Computed values

| Crystal | Symmetry | System | Functional | Remark | Result | lab value |
|---|---|---|---|---|---|---|
| strontium yttrium silver selenide (SrYAgSe3) | No. 11 | neutral Ag antisite on the Sr site (AgSr), 24-atom supercell, referenced to the pure elements | hybrid DFT (HSE06) | doubtful: it includes the strain energy of another functional's geometry | E_form 5.23 eV | - |
| In7P6As | Cm | - | TM | doubtful: it includes the strain energy of another functional's geometry | E_f -0.16 eV/atom | - |
| Ba2NaO6I | No. 225 | - | WC | - | longitudinal wave velocity of the polycrystalline aggregate 5.182 km s⁻¹; polycrystalline transverse sound velocity 3.069 km s⁻¹; ΘD (elastic) 413.9 K | - |
| Zn4CdSe2Te3 | No. 160 | - | hybrid DFT (HSE06) | - | calculated minimum direct band gap 1.104 eV | - |
| (010)-oriented intermetallic BaPd2Al5 surface | No. 71 | 11.0 Å thick | r2SCAN+SOC | - | work function Φ 3.47 eV | - |
| SnAu2F8 | P-1 | sheet, 2 layers | r2SCAN+D3(BJ)-ATM | - | VBM depth below vacuum 9.24 eV | - |
| indium gallium telluride (In3Ga2Te5) | No. 139 | (001) slab, 15.0 Å thick | DFT (LDA) | doubtful: it includes the strain energy of another functional's geometry | E_surf 0.42 J/m2 | - |
| gold indium antimonide (AuInSb) | No. 216 | substitutional Bi impurity at the Sb site (BiSb), 1 out of 8 | DFT-PBEsol | - | DOS within ~0.4 eV of EF 0.522 states/eV per atom | - |
| potassium uranium oxide (KUO3) | No. 221 | - | PBEsol+U | doubtful | highest Gamma-point phonon wavenumber of the calculated cell 819.8 cm-1 | - |
| intermetallic Pt3Au | No. 166 | neutral vacant Au site (VAu), periodic cell with 36 atoms | DFT (r2SCAN) | - | DOS within ~0.4 eV of EF 1.146 states/eV per atom | - |
| AgScRbCsF6 | No. 146 | - | DFT-PBEsol | doubtful: the cell and its end members may not have kept one structure | mixing energy relative to Rb2ScAgF6 and Cs2ScAgF6 in the R-3 structure 2.282 meV per atom | - |
| intermetallic CrCo | No. 51 | - | DFT (r2SCAN) | - | DOS within ~0.2 eV of EF 1.039 states/eV per atom; average electron speed at the Fermi level 3.143 10⁵ m/s | - |
| calcium hafnium oxide (CaHfO3) | No. 148 | (11-20) slab, 5.5 Å thick | DFT-PBEsol | - | calculated minimum direct band gap 3.776 eV | - |
| intermetallic Co2Fe | No. 140 | - | MEAM (force field) | - | mean atomic volume 12.3 Å^3/atom | - |
| intermetallic Zr3Pt2AuAl3 | No. 157 | neutral Au antisite on the Al site (AuAl), periodic cell with 54 atoms | DFT (r2SCAN) | - | mean radial shift ⟨Δr⟩ of the defect's first neighbours (negative if inward) 0.163 angstrom; displacement d_max of the most displaced host atom 0.182 angstrom | - |
| intermetallic RuNi2Cu2 | No. 166 | - | r2SCAN+rVV10 | - | mean atomic volume 11.5 Å^3/atom | - |
| hafnium zirconium carbide (Hf3Zr2C5) | No. 139 | neutral H interstitial defect (H_{i}), periodic cell with 50 atoms | r2SCAN+rVV10 | - | DOS within ~0.4 eV of EF 0.131 states/eV per atom | - |
| Zn3BeTe2S2 | No. 35 | - | hybrid DFT (HSE06) | doubtful | orientationally averaged effective hole mass (harmonic average) 0.349 m0 | - |
| (110)-oriented intermetallic La3Ag2Zn surface | No. 123 | 5.3 Å thick | DFT-PBEsol | - | DOS within ~0.2 eV of EF 1.584 states/eV per atom | - |
| titanium manganese selenide (Ti4MnSe8) | No. 119 | - | DFT (r2SCAN) | - | DOS within ~0.4 eV of EF 0.501 states/eV per atom; spin polarization ratio near the Fermi energy 76.45 %; maximum atom-resolved spin moment 4.299 μ_B | - |
| HfSTe | No. 10 | - | r2SCAN+rVV10 | - | mean atomic volume 26.7 Å^3/atom | - |
| iridium germanide (IrGe) | No. 62 | (100) slab, 8.3 Å thick | HISS+SOC | - | calculated Eg 0.00 eV | bulk IrGe (Pnma): band gap 0 eV (a metal, no gap) |
| enargite-type copper(I) tetrathiophosphate | - | substitutional Te impurity at the S site (TeS) (site 1 of 3), 1 out of 16 | hybrid DFT (HSE06) | - | calculated width of the largest electronic gap close to EF 1.846 eV; calculated HOMO-LUMO energy gap ΔEHL 1.846 eV | - |
| Ga2InTeSe2 | No. 156 | substitutional S impurity at the Te site (STe) (site 2 of 2), 1 out of 8 | HSE06+D3(BJ) | - | energy of substitution -0.81 eV | - |
| (110)-oriented intermetallic MnFeNiGa surface | No. 216 | 8.0 Å thick | HISS | doubtful: it includes the strain energy of another functional's geometry | E_surf 0.42 J/m2 | - |
| barium gold silicide (BaAu3Si) | No. 107 | substitutional Li impurity at the Au site (LiAu) (9-fold site), 1 out of 15 | DFT-PBEsol | - | energy of substitution 0.00 eV | - |
| AlGa7B16 | P6/mmm | - | OFR2 | doubtful: it includes the strain energy of another functional's geometry | E_f 0.34 eV/atom | - |
| Te2Se | No. 186 | two-dimensional (2D) nanosheet, 4-layer | r2SCAN+D3(BJ) | - | mean nearest-neighbor separation 2.896 angstrom; separation of the outermost nuclei along the surface normal 22.53 angstrom; mean interlayer d-spacing 6.356 angstrom | - |
| silver gold sulfide (AgAuS2) | No. 12 | (010) slab, 5.4 Å thick | hybrid DFT (HSE06) | - | work function Φ 5.52 eV | - |
| intermetallic TiIr2Ga | No. 123 | neutral Ga antisite on the Ti site (GaTi), periodic cell with 32 atoms | DFT (LDA) | - | DOS within ~0.4 eV of EF 0.423 states/eV per atom | - |
| potassium sodium tantalum oxide (KNaTa2O6) | No. 38 | neutral vacant O site (VO) (2-fold site), 40-atom supercell, referenced to the pure elements | MACE-MPA-0 (machine-learned potential) | - | E_form 5.12 eV | - |
| KHg2AlS4 | I222 | (010) surface, 11.2 Å film | DFT (LDA) | - | calculated Eg 1.83 eV | - |